- K2MnCl6 in Fm-3m: DFT-r2SCAN a-axis lattice constant 9.695 Å, ρ 2.521 g cm⁻³, mean distance to the closest neighbouring atom 2.534 Å, mean shortest distance from Cl to any other atom 2.278 Å [experiment: a = 9.645 Å (powder), density = 2.56 g/cm³ (K2PtCl6 type, powder, X-ray density)]
- Sc2TaNbO8 in P2: DFT-r2SCAN a-axis lattice constant 4.822 Å, b-axis lattice constant 5.698 Å, lattice parameter c 5.114 Å
- Ni5Si2 in Cccm: DFT-r2SCAN a-axis lattice constant 5.656 Å, b-axis lattice constant 11.02 Å, lattice parameter c 4.866 Å
- La4GeP2Se in P-1: DFT-PBEsol a-axis lattice constant 8.513 Å, b-axis lattice constant 8.540 Å, lattice parameter c 8.545 Å, ρ 5.793 g cm⁻³, mean distance to the closest neighbouring atom 2.995 Å, avg. distance from Ge to its 6 NNs 3.027 Å
- SrLaIr4Ge4 in P4/mmm: DFT-r2SCAN a-axis lattice constant 4.202 Å, lattice parameter c 10.67 Å
- CuBSSe in I2_12_12_1, Si dopant on a B site, site fraction 1/10: DFT-r2SCAN a-axis lattice constant 5.050 Å, b-axis lattice constant 5.260 Å, lattice parameter c 9.495 Å, average distance from the impurity site to the 4 nearest atoms 2.247 Å, relative variation of the volume per atom 2.316 %
- CuSiO3 in Pmma, P dopant on an O site (2-fold site), site fraction 1/18: r2SCAN+D3(BJ) (remark: not the ground state) a-axis lattice constant 8.450 Å, b-axis lattice constant 2.885 Å, lattice parameter c 4.885 Å, average distance from the impurity site to the 2 nearest atoms 2.172 Å, relative variation of the volume per atom 5.913 %
- GaAl5As6 in C222, Cd dopant on an Al site (site 1 of 3), site fraction 1/10: DFT-r2SCAN a-axis lattice constant 5.670 Å, b-axis lattice constant 17.32 Å, lattice parameter c 5.678 Å, average distance from the impurity site to the 4 nearest atoms 2.616 Å, relative variation of the volume per atom 1.620 %
- Sc7Si2Te2 in Imm2, P dopant on a Te site (7-fold site), site fraction 1/6: DFT-r2SCAN a-axis lattice constant 3.988 Å, b-axis lattice constant 13.63 Å, lattice parameter c 8.793 Å, average distance from the impurity site to the 7 nearest atoms 2.771 Å, relative variation of the volume per atom -1.890 %
- LiErS2 in R-3m: DFT-PBEsol (remark: doubtful: the run may have ended in a false, metastable or unconverged electronic or spin state) a-axis lattice constant 3.844 Å, lattice parameter c 18.01 Å [experiment: a = 3.875, c = 18.63 Å (α-NaFeO2 type, X-ray diffraction)]
- Hf4TaNb3N8 in Pm: DFT-r2SCAN a-axis lattice constant 7.616 Å, b-axis lattice constant 3.054 Å, lattice parameter c 7.652 Å
- V2HfTa2C5 in R3m, Si dopant on a C site (next to 3 Hf and 3 Ta), site fraction 1/20: DFT-r2SCAN a-axis lattice constant 3.136 Å, lattice parameter c 38.05 Å, average distance from the impurity site to the 6 nearest atoms 2.410 Å, relative variation of the volume per atom 2.765 %
- Mg2SnSiN4 in I-4, Sb dopant on a Si site, -1.5% biaxial strain in the (001) plane, 1/4 doping: DFT-PBEsol a-axis lattice constant 4.642 Å, lattice parameter c 9.279 Å, average distance from the impurity site to the 4 nearest atoms 2.020 Å, relative variation of the volume per atom 3.401 %
- Na3Ba3AsSb2 in P-62m: DFT-HSE06 a-axis lattice constant 8.410 Å, lattice parameter c 4.977 Å, ρ 4.355 g cm⁻³, mean distance to the closest neighbouring atom 3.269 Å, minimum atomic pair distance r_min 3.179 Å
- Ni4AuGa3 in P4/mmm: DFT-r2SCAN a-axis lattice constant 3.934 Å, lattice parameter c 6.430 Å
- tetradymite-type Bi2Te2Se in R-3m: r2SCAN+D3(BJ) a-axis lattice constant 4.302 Å, lattice parameter c 30.86 Å [experiment: a = 4.281, c = 29.922 Å (powder X-ray diffraction)]
- Cu6InO8 in Fm-3m, Pb dopant on an In site, site fraction 1/4: DFT-r2SCAN a-axis lattice constant 9.154 Å, average distance from the impurity site to the 8 nearest atoms 2.291 Å, relative variation of the volume per atom 0.781 %
- NbAu2 in P6/mmm, Pd dopant on an Au site, site fraction 1/18: DFT-r2SCAN a-axis lattice constant 4.652 Å, lattice parameter c 2.739 Å, average distance from the impurity site to the 11 nearest atoms 2.848 Å, relative variation of the volume per atom -0.580 %
- galena (PbS) in Fm-3m, Ir substituting for Pb, 6.25% Ir: DFT-r2SCAN a-axis lattice constant 5.920 Å, average distance from the impurity site to the 6 nearest atoms 2.484 Å, relative variation of the volume per atom -2.685 %
- Pb2Bi2S3Po2 in P-3m1: r2SCAN+rVV10 a-axis lattice constant 4.273 Å, lattice parameter c 17.02 Å
- CdHg2Zn3Te6 in Pm: DFT-r2SCAN a-axis lattice constant 7.784 Å, b-axis lattice constant 4.470 Å, lattice parameter c 10.98 Å
- NbRh3 in Pm-3m, Sb substituting for Nb, 11.1% Sb: DFT-r2SCAN a-axis lattice constant 3.873 Å, average distance from the impurity site to the 12 nearest atoms 2.776 Å, relative variation of the volume per atom 0.545 %
- Zn2Cr3GaSe8 in R-3m: DFT-r2SCAN (remark: not the ground state) a-axis lattice constant 7.477 Å, lattice parameter c 18.33 Å
- NbPtPd4 in Cmmm: DFT-r2SCAN a-axis lattice constant 3.941 Å, b-axis lattice constant 11.72 Å, lattice parameter c 3.974 Å, ρ 12.92 g cm⁻³, mean distance to the closest neighbouring atom 2.739 Å, minimum atomic pair distance r_min 2.726 Å